DFT results

Formula  Space group  Case  Method  Remark  Average volume per atom [Å3/atom]  lab value
ordered In<sub>0.75</sub>Ga<sub>0.25</sub>Se  I-42m  [001] axis strained uniaxially by +0.75%  PBEsol  -  25.6  -
hafnium zirconium tantalum silicide (Hf<sub>2</sub>ZrTaSi<sub>4</sub>)  Pmm2  -  PET-OMat-S (machine-learned potential)  -  17.4  -
antifluorite Mg2Sn  Fm-3m  at 1 GPa  PBE  -  25.8  Mg2Sn (Fm-3m) at ambient pressure: volume = 25.73 Å³/atom (diffraction)
indium gallium aluminum antimonide (InGaAlSb<sub>3</sub>)  Imm2  -  PBE  -  32.2  -
indium yttrium nitride (InYN<sub>2</sub>)  R3m  -  WC  -  16.9  -
Ag  Fm-3m  -  GFN1-xTB (tight binding)  -  18.9  volume = 17.05 Å³/atom (293 K, diffraction)
ordered Ti<sub>0.5</sub>Zr<sub>0.5</sub>O<sub>2</sub>  I-4m2  -  r2SCAN  -  12.9  -
HfWNbN3  Imm2  at 16 GPa  MACE-MPA-0 (machine-learned potential)  -  10.7  -
platinum antimonide (PtSb<sub>2</sub>)  P-3m1  -  PBE  doubtful  24.5  PtSb2 (Pa-3): volume = 22.28 Å³/atom (diffraction)
zinc-blende ZnS  F-43m  (111) in-plane biaxial strain of +0.5%  PBEsol  -  19.3  unstrained ZnS (F-43m): volume = 19.09 Å³/atom (diffraction)
PtNiSi  P63/mmc  -  revPBE  -  13.0  -
Mg3Cd2Zn3O8  P3m1  +3% uniaxial strain along [1-100]  PBE  -  13.5  -
SnGeSi2O8  Immm  at 3 GPa  rigid-ion Morse (force field)  -  9.4  -
ordered Ba<sub>0.5</sub>Sr<sub>0.5</sub>TiO<sub>3</sub>  P4/mmm  [110] axis strained uniaxially by -2.4%  rigid-ion Morse (force field)  -  12.3  -
CsCl-type CoSi  Pm-3m  -  PBEsol  -  10.4  -
GaAlSb2  P3m1  -  RPBE  -  30.9  -
Ag<sub>6</sub>SiMoO<sub>8</sub>  R3  (10-10) in-plane biaxial strain of +1.5%  PET-OMat-S (machine-learned potential)  -  16.0  -
GaBNP  P-6m2  (0001) in-plane biaxial strain of -1%  PET-OMat-S+D3(BJ) (machine-learned potential)  -  15.3  -
indium gallium zinc oxide (InGaZnO<sub>4</sub>)  R3m  -  PET-OMat-S (machine-learned potential)  -  12.2  -
rock-salt YS  Fm-3m  pressure: 3 GPa  PET-OMAD-S (machine-learned potential)  -  19.7  YS (Fm-3m) at ambient pressure: volume = 20.65 Å³/atom (diffraction)
SiC  Pmm2  -  GFN1-xTB (tight binding)  -  11.3  SiC (R3m): volume = 10.36 Å³/atom (diffraction)
sodium calcium tin oxide (Na<sub>2</sub>CaSnO<sub>4</sub>)  C2/m  (010) in-plane biaxial strain of -1.6%  PBEsol  -  12.4  -
ScCu2AlO4  P-3m1  -  PBEsol  -  11.3  -
hafnium niobium sulfide (HfNb<sub>3</sub>S<sub>8</sub>)  Cmmm  -  MACE-MPA-0 (machine-learned potential)  -  21.0  -